DFT results

crystal, space group, functional, result, lab value
cubic copper nitride, -, vdW-DF2, a 3.940 Å, a = 3.807 Å (ReO3 type)
Nb5Si3, I4/mcm, rev-vdW-DF2, a 6.583 Å; c-axis length 11.876 Å, "a = 6.56 Å (α, Cr5B3 type)"
spinel Rh2CuS4, "Fd-3m, No. 227", HSE06, a 9.796 Å, a = 9.791 Å (diffraction)
ThSi, Pnma, optB86b-vdW, a 7.945 Å; unit-cell parameter b 4.121 Å; c-axis length 5.879 Å, "a = 7.88, b = 4.15, c = 5.89 Å (diffraction, on the paper's own axes)"
α-GeSe, Pnma, BEEF-vdW, a 11.497 Å; unit-cell parameter b 3.881 Å; c-axis length 4.718 Å, "a = 10.833, b = 3.836, c = 4.395 Å (orthorhombic alpha-GeSe, single crystal, 250.7 K, Pnma setting, single-crystal XRD, on the paper's own axes)"
CdFe2O4 spinel ferrite, -, vdW-DF2, a 8.933 Å, a = 8.69 Å (cF56)
FeBiBa2S5, "Pnma, No. 62", r2SCAN+rVV10, a 12.099 Å; unit-cell parameter b 8.896 Å; c-axis length 8.831 Å, "a = 12.096, b = 8.893, c = 8.824 Å (orthorhombic Pnma, powder, 300 K, synchrotron XRPD Rietveld, on the paper's own axes)"
Bi2Cs3I6Cl3, "P-3m1, No. 164", revTPSS, a 8.359 Å; c-axis length 10.153 Å, "a = 8.244, c = 10.034 Å (trigonal layered <111> halide perovskite, 300 K, synchrotron powder XRD refinement)"